Calculated properties

Within rVV10, C₃₀H₁₈ (space group P2₁/c, monoclinic) (remark: doubtful) is found to have a hole mass (harmonic mean over directions) of 1.340 m_e.

Within r²SCAN, V2CuGa (space group Ama2) is found to have a density of states within about 0.2 eV of the Fermi level of 0.858 states/eV per atom.

Hf3TiSe8 (space group R-3m) (at 1.5 GPa) was studied in r2SCAN+D3(BJ), where its lattice constant a equals 7.348 Å, its lattice constant c equals 18.41 Å, its density equals 7.032 g/cm³, its mean distance to the nearest neighbour equals 2.602 Å, its shortest distance from Hf to its first shell of neighbours equals 2.641 Å and its longest distance from Hf to its first shell of neighbours equals 2.644 Å.

Sc₂SnSe (space group Cmcm, orthorhombic) was studied in SOGGA11, where its calculated band gap equals 0.00 eV.

Within r²SCAN, ordered Sc₀.₅Al₀.₂₅Ga₀.₂₅N (space group Pm, monoclinic) is found to have a volume of 12.5 Å³/atom.

TaRu2Co (space group Pmm2) was studied in PBEsol, where its formation energy equals -0.20 eV/atom.

Within SOGGA, Cu6Sn (space group R-3m) (+2.25% biaxial strain in the (10-10) plane, other dimensions held) is found to have a density of states within about 0.2 eV of the Fermi level of 0.304 states/eV per atom, an energy relative to the unstrained cell of 11.64 meV/atom and a mean in-plane stress, positive in tension of 6.523 GPa.

Within vdW-DF2, C₂H₄N₂S₂ (space group P2₁/c, monoclinic) (P = 3 GPa) (remark: doubtful) is found to have a hole mass (harmonic mean over directions) of 2.317 m_e.

Within r²SCAN, ZrW₃O₈ (space group Cm, monoclinic) is found to have a density of states within about 0.4 eV of the Fermi level of 0.342 states/eV per atom.

Within MACE-MPA-0 (machine-learned potential), HfFeIr₂Co₂Al₂ (space group P4̄m2, tetragonal) is found to have a lowest optical phonon at the zone centre (negative if imaginary) of 96.26 cm⁻¹.

Within PET-OMat-S (machine-learned potential), L10 VRh (-1% uniaxial strain parallel to [100]) is found to have a volume of 13.6 Å³/atom. Experiment gives unstrained VRh (P4/mmm) a volume of 13.58 Å³/atom (diffraction).

Na₃SbO₄ (space group I4̄3m, cubic) was studied in PBEsol, where its density equals 3.909 g/cm³, its mean distance to the nearest neighbour equals 2.116 Å, its lattice constant a equals 6.004 Å and its mean distance from the O site to its first shell of neighbours equals 1.910 Å.

TaRh (space group Pmma, orthorhombic) was studied in HSEsol, where its density of states within about 0.4 eV of the Fermi level equals 0.629 states/eV per atom.

Within HSE06, Sc₃FeSe₆ (space group R3̄, rhombohedral) (remark: doubtful: the run may have ended in a false, metastable or unconverged electronic or spin state) is found to have a largest spin moment on one atom of 3.895 μB.

ST12 Ge (under biaxial strain of -0.5% in the (001) plane) was studied in optB88-vdW, where its calculated smallest direct gap equals 0.473 eV.

Within HSE06+D3(BJ), C7H4Cl2Se (space group P21/m) is found to have a volume of 13.5 Å³/atom.